First-principles data

Crystal  Space group  Case  Theory  Remark  Result  measured
TaVO5  No. 62  -3.6% equibiaxial strain in (001), other strain components zero  r2SCAN meta-GGA  -  mean electron mass 0.70 electron masses  -
cubic diamond (C)  -  -  AM05  -  Poisson's ratio (Hill average) 0.075; Vickers hardness (empirical estimate) 78.07 GPa; longitudinal speed of sound in a polycrystal 17.86 km/s; transverse speed of sound in a polycrystal 12.11 km/s; elastic Debye temperature 2207 K  Poisson's ratio 0.07 (diamond, CVD), Knoop hardness 7000 kgf/mm² (diamond, natural), longitudinal speed of sound 18000 m/s (diamond), transverse speed of sound 12300 m/s (diamond), Debye temperature 2230 K (diamond, low-temperature value)
K2HgTiTe4  No. 121  (001)-plane biaxial strain: -1.5%  DFT (PBE)  -  strain normal to the (001) plane 0.774 %  -
SrCaMg4Bi4  No. 10  -  SevenNet-l3i5 (machine-learned potential)  -  volume 31.9 Å³ per atom  -
NiCr2Se4  No. 227  -1.5% strain applied along the [001] axis  DFT (PBE)  doubtful  net moment 0.63 μB per atom  -
Ba4HfZrTi2O12  No. 38  (100)-plane biaxial strain: +2%  DFT (PBE)  -  mean electron mass 0.83 electron masses  -
TiW2  P-3m1  -  EAM (force field)  -  volume 16.6 Å³ per atom  -
Sc2AlGaP4  No. 156  -  MACE-MPA-0 (machine-learned potential)  -  volume 23.6 Å³ per atom  -
BaTiO3  Amm2  +3% uniaxial strain along [010]  AM05  -  volume 13.3 Å³ per atom  unstrained BaTiO3 (Amm2): volume 12.85 Å³/atom (diffraction)
In3P2As  No. 119  +1.6% equibiaxial strain in (100), other strain components zero  DFT (PBEsol)  -  energy relative to the unstrained cell 6.022 meV/atom; mean in-plane stress, positive in tension 2.185 GPa  -
MgCd2PAs  P3m1  -  HSE06 hybrid DFT  doubtful: the step to a band edge, which was taken from another method's bands, may not hold here  calculated band gap 0.88 eV  -
NbTa2  No. 164  -  DFT-LDA  -  density of states within about 0.2 eV of the Fermi level 1.317 states/eV per atom  -
cubic perovskite KMnF3  -  -  PET-OMat-S (machine-learned potential)  -  volume 15.5 Å³ per atom  volume 14.66 Å³/atom (190 K, diffraction)
SnGe2O6  C2  C2 order with 33% unlike pairs  DFT (PBE)  -  energy relative to the C2 order with 67% unlike pairs 8.909 meV/atom  -
Na2Pt  P63/mmc  -  PET-OMat-S (machine-learned potential)  -  shear modulus (Hill average) 10.65 GPa; Young's modulus (Hill average) 28.46 GPa; elastic constant C11 53.14 GPa; elastic constant C12 34.67 GPa; elastic constant C13 11.32 GPa; elastic constant C33 47.14 GPa  -
NbNiSi  F-43m  -  MACE-MPA-0 (machine-learned potential)  -  shear modulus (Hill average) 70.17 GPa; Young's modulus (Hill average) 185.9 GPa; elastic constant C11 269.1 GPa; elastic constant C12 130.1 GPa; elastic constant C44 70.60 GPa; Poisson's ratio (Hill average) 0.324  -
low quartz (SiO2)  -  -  PET-MAD-S 1.6 (machine-learned potential)  -  volume 12.6 Å³ per atom  volume 12.55 Å³/atom (diffraction)
glaserite-type K3NaSe2O8  P-3m1  -3% uniaxial strain along [1-100]  DFT (PBEsol)  -  volume 15.7 Å³ per atom  unstrained K3NaSe2O8 (P-3m1): volume 16.29 Å³/atom (diffraction)
Y3TiO6  No. 189  +2% equibiaxial strain in (0001), other strain components zero  DFT (PBEsol)  -  net moment 0.08 μB per atom  -
MgCd3Te4  No. 156  +1% strain applied along the [11-20] axis  DFT (PBE)  -  mean transverse strain -0.328 %  -
MgCuNiF6  No. 163  -  r2SCAN meta-GGA  -  largest spin moment on one atom 1.780 μB  -
rock-salt InN  -  (001)-plane biaxial strain: +1.5%  LAK  -  energy relative to the unstrained cell 4.631 meV/atom; mean in-plane stress, positive in tension 3.973 GPa  -
rock-salt ScN  -  -  DFT-LDA  -  bulk modulus 221 GPa  bulk modulus 221 GPa (powder, synchrotron XRD in a diamond anvil cell to 53.9 GPa)
beta-SbO2  No. 15  -  AM05  -  calculated band gap 2.25 eV  SbO2 (Pna21): band gap 3.26 eV (powder, UV-vis absorption at room temperature)